Formula	Symmetry	Case	Method	Remark	Result	experiment
trigonal HfZr$_2$Se$_6$	P$\bar{3}$1m, #162	two-dimensional crystal, 2 ML	r2SCAN+rVV10	-	ionization potential 5.83 eV	-
cubic Ta(001) surface	Im$\bar{3}$m, #229	10.0 Å thin film	PBE	-	work function 3.81 eV	work function 4.15 eV (single crystal, (001) face)
trigonal SnO$_2$	P3$_1$21, #152	-	PBEsol	-	computed band gap 1.84 eV	SnO2 (rutile, P42/mnm): band gap 3.6 eV (direct, low temperature)
monoclinic MoSeTe	P2$_1$/m, #11	two-dimensional crystal, 3 ML	PBE+D3(BJ)	-	density of states within about 0.2 eV of the Fermi level 0.345 states/eV per atom	-
SeS3	Im-3m	-	PBEsol	-	density 4.088 g/cm³; mean distance to the nearest neighbour 2.610 Å; lattice constant a 5.221 Å; mean distance from Se to its 6 nearest neighbours 2.610 Å; mean distance from S to its 6 nearest neighbours 2.610 Å	SeS3 (phase not stated): density 2.44 g/cm³
Ba3P4	Fdd2	(010) surface, 18.3 Å film	r2SCAN	-	surface energy 0.52 J/m2	-
W3MoS8	Pmm2	Nb substituting for W (site 2 of 3), 1 in 6	GFN1-xTB (tight binding)	-	computed widest gap near the Fermi level 1.246 eV; computed gap between filled and empty levels 0.000 eV	Mo0.25W0.75S2 (alloy, P63/mmc): band gap 2.27 eV (1 layer, 300 K, scanning tunnelling spectroscopy)
trigonal ordered In$_{0.5}$Ga$_{0.5}$As	P3m1, #156	neutral antisite indium on the arsenic sublattice (InAs) (next to 3 Ga and 1 In), 36-atom supercell	PBEsol	doubtful	net spin moment of the cell 0.239 μB; largest spin moment on one atom 0.018 μB	-